| compound | symmetry | system | experiment | method | remark | result |
|---|---|---|---|---|---|---|
| Sn<sub>2</sub>PdAu | #162 | - | - | LAK | doubtful: it includes the strain energy of another functional's geometry | formation energy from the elements -0.1 eV/atom |
| As<sub>4</sub>P<sub>3</sub>Br<sub>3</sub> | - | nanosheet | - | GGA-PBEsol | doubtful | E<sub>vac</sub> − E<sub>VBM</sub> 5.4 eV |
| B2 ZrRu | Pm-3m | - | volume = 17.21 Å³/atom (diffraction) | vdW-DF-cx | - | average volume per atom 17 Å3/atom |
| TiZnMnO<sub>4</sub> | #74 | - | - | GGA-PBE | - | magnetization M 0.7 μ_B/atom |